With GGA-PBEsol, we obtain for Cd4S3Te in Cm an electron effective mass of 0.08 m0.
With r²SCAN, we obtain for the (010) surface of CdHg4STe4 in Imm2 (11.3 Å film) an electron affinity χ of 4.29 eV.
With rVV10, we obtain for a neutral missing Se atom (v_Se) (site 8 of 8) in Hf2ZrTiSe8 in #156 (vs. pure elements, 36 atoms/cell) a formation enthalpy of 2.99 eV.
Calculations on the (100) surface of AgInS2 in Pna21 (7.0 Å film) with HSEsol yield a theoretical smallest direct gap of 2.109 eV. In experiments on bulk AgInS2 (Pna21), the band gap is 1.98 eV (300 K, polarized electroreflectance).
With HSE, we obtain for a neutral Te-on-Se antisite defect (Te_Se) (site 2 of 2) in a sheet of Mo4S5Se2Te (supercell size: 36 atoms) (remark: doubtful) an electron affinity χ of 3.55 eV.
Calculations on Ni-site Hf (Hf_Ni) in LaNiO3 in #167 (dopant: Hf, 25%) with r²SCAN yield an a of 5.592 angstrom, a unit-cell parameter c of 13.42 angstrom, a ⟨d⟩ from the doped site to its 6 NNs of 2.045 angstrom and a ΔV_atom/V_atom of 8.986 %.
With PET-OMat-S (machine-learned potential), we obtain for Ti3Co2Al3 in P-62m (remark: without LO-TO splitting) an ω_max(Γ) of 366 cm⁻¹.
Calculations on Ac4Se2TeSH4 in #12 with HSE yield a mean bond length at the Te site for 12-fold coordination of 3.280 angstrom and a mean bond length at the S site for 12-fold coordination of 3.247 angstrom.
With GGA-PBEsol, we obtain for a (11-20) thin film of MnCuGa (≈8-Å-thick layer) an a of 2.660 angstrom, a b of 7.056 angstrom, a mean nearest-neighbor separation of 2.460 angstrom and a thickness between the outermost atoms of 6.441 angstrom.
Calculations on the (10-10) surface of LaScCu4 in P6/mmm (3.7 Å film) with r2SCAN+rVV10 (remark: doubtful) yield an average DOS within approximately ±0.2 eV of the Fermi level of 0.851 states/eV per atom.
Calculations on a neutral Hf-on-Ru antisite defect (Hf_Ru) (next to 6 Hf, 6 Ru and 2 Ta) in Hf5TaRu6 in #71 (vs. pure elements, 24 atoms/cell) with GGA-PBEsol yield a formation enthalpy of 2.18 eV.
With GGA-PBEsol, we obtain for a (110)-oriented CoPt8 surface in #139 (17.5 Å thin film) a net spin moment of 0.44 μ_B/atom.
Calculations on HgGeSe in #11 with GGA-PBEsol (remark: without LO-TO splitting) yield an ω_max(Γ) of 169 cm⁻¹.
With TM, we obtain for a neutral Al-on-Zr antisite defect (Al_Zr) in Zr2VAl3 in #166 (supercell size: 24 atoms) an average DOS within approximately ±0.4 eV of the Fermi level of 0.793 states/eV per atom.
Calculations on Ag2CuSiS4 in #82 with BEEF-vdW yield an average DOS within approximately ±0.4 eV of the Fermi level of 0.617 states/eV per atom.
With GGA-PBEsol, we obtain for the (001) surface of rutile-type PdF2 in P42/mnm (3.5 Å film) an average DOS within approximately ±0.2 eV of the Fermi level of 0.518 states/eV per atom.
Calculations on Heusler MnCo2Sb in #225 with r²SCAN yield a volume of 13.3 Å^3/atom.
Calculations on the (110) surface of IrCo2Ni2Al5 in P4mm (4.1 Å film) with r²SCAN yield a surface energy γ of 2.05 J m-2.
With HSE, we obtain for the (010) surface plane of Sc2Te3 (scandium(III) telluride) in #71 (8.7 Å thin film) a theoretical energy band gap of 1.41 eV.
Calculations on a (010)-oriented LaO2 surface in #2 (12.7 Å thin film) with r²SCAN yield a surface energy γ of 0.73 J m-2.
Calculations on Ba-site Lu (Lu_Ba) (8-fold site) in Ba3SiO5 (tribarium silicate) in #140 (on 1 of 12 sublattice sites) with BEEF-vdW yield a cell spin magnetic moment of 1.002 μ_B and a largest local spin magnetic moment μ_spin of 0.260 μ_B.
Calculations on LaAu4 in I4/mmm with PET-OMat-S (machine-learned potential) yield a volume of 22.1 Å^3/atom.
With HSE, we obtain for vanadium-site Ti (Ti_V) (site 2 of 2) in hexagonal Laves phase ZrV2 (on 1 of 24 sublattice sites) an average DOS within approximately ±0.4 eV of the Fermi level of 0.971 states/eV per atom.
With HSE, we obtain for a (10-10)-oriented MgScNi surface in #189 (18.2 Å thin film) an average DOS within approximately ±0.2 eV of the Fermi level of 0.620 states/eV per atom.
Calculations on a neutral Al-on-Ag antisite defect (Al_Ag) in LiAgAl2S4 in #121 (vs. pure elements, 40 atoms/cell) with GGA-PBEsol yield a formation enthalpy of 2.23 eV.
With GGA-PBEsol, we obtain for S substituting for Br in hexagonal LaBr3 in P63/m (1 in 18) a cell spin magnetic moment of 0.998 μ_B and a largest local spin magnetic moment μ_spin of 0.420 μ_B.
Calculations on Cd2MgZn5Te8 in Cm with r²SCAN yield a ΔEf of -0.62 eV atom⁻¹.
With GGA-PBEsol, we obtain for Li4Bi4Se3S in Cm a volume of 25.6 Å^3/atom.
With r²SCAN, we obtain for a (101)-oriented TaCo4Al5 surface in #123 (5.6 Å thin film) a mean nearest-neighbor separation of 2.389 angstrom, a distance between the top and bottom atomic planes of the slab of 5.424 angstrom and a shortest interatomic distance d_min of 2.342 angstrom.
With GGA-PBEsol, we obtain for In2Ga2N3As in #160 an average DOS within approximately ±0.4 eV of the Fermi level of 0.079 states/eV per atom.
Calculations on Zn-site Mg (Mg_Zn) in BaIrNiZn in #160 (on 1 of 8 sublattice sites) with r²SCAN yield an a of 4.287 angstrom, a unit-cell parameter c of 16.57 angstrom, a ⟨d⟩ from the doped site to its 6 NNs of 2.590 angstrom and a ΔV_atom/V_atom of 0.668 %.
Calculations on RuRhNi2 in #119 with r2SCAN+rVV10 yield a volume of 11.9 Å^3/atom.